Calculated properties

PBE+U gives SrNi2Al2O6 in I4/mcm a mean atomic volume of 14.3 A^3/atom.
SevenNet-0 (machine-learned potential) gives Sc2AlBiO6 in R3 a mean atomic volume of 12.1 A^3/atom.
Measurements on ZrC (Fm-3m) find a volume of 12.98 Å³/atom (298 K, diffraction). PET-MAD-S 1.6 (machine-learned potential) gives rock salt ZrC in Fm-3m a mean atomic volume of 13.2 A^3/atom.
PET-MAD-S 1.6 (machine-learned potential) predicts that RuNiGe2 in P2_1/m ((001) in-plane biaxial strain of +2.4%) has a mean atomic volume of 14.4 A^3/atom.